rhombohedral InSe in R3m, no. 160, sheet, 1 layer thick
functional: LDA
CBM depth below vacuum: 4.5 eV
measured: InSe (layered, R3m): electron affinity = 4.45 eV (few layers)

orthorhombic WS2 in Pmn21, no. 31, sheet, 2 layers thick
functional: PW91
density of states N(E) averaged over approximately EF ± 0.2 eV: 0.258 states/eV per atom

rutile SnO2 in P42/mnm, (001) surface, 4.9 Å film
functional: r²SCAN
CBM depth below vacuum: 5.7 eV
measured: SnO2 (P42/mnm): electron affinity = 4.9 eV

orthorhombic ordered W0.25Mo0.75C in Imm2, no. 44, Ta incorporated on the W sublattice (Ta(W)), 1 in every 4 substituted
functional: r²SCAN
density of states N(E) averaged over approximately EF ± 0.4 eV: 0.215 states/eV per atom

Be3CS in P3m1, neutral Be vacancy (6-fold site), under -1.2% of biaxial strain in the (0001) plane (on the ordered crystal's own axes), 35-atom cell, from the pure elements
functional: revPBE+D3(BJ)
remark: doubtful: it includes the strain energy of another functional's geometry
formation energy: 2.2 eV

orthorhombic CuSeO4 in Cmcm, no. 63
functional: GGA-PBEsol
E_form: -0.6 eV per atom
measured: CuSeO4 (phase not stated): formation enthalpy = -114.36 kcal/mol (298 K)

α-quartz GeO2 in P3221, no. 154, Al incorporated on the Ge sublattice (Al(Ge)), Al doping level: 16.7%
functional: HSEsol
calculated largest spacing between adjacent energy levels near the Fermi level: 3.816 eV
calculated HOMO-LUMO energy gap ΔEHL: 0.711 eV
total spin moment per cell: 1 μB
maximum local spin moment: 0.355 μB
measured: undoped GeO2 (hexagonal, quartz type, P3121): band gap = 6.6 eV

SnCs2I6 double perovskite (111), 13.9 Å slab
functional: HSE06@PBE
ionization energy: 6.4 eV
measured: SnCs2I6 (Fm-3m): ionisation energy = 5.94 eV (powder, 300 K, UPS)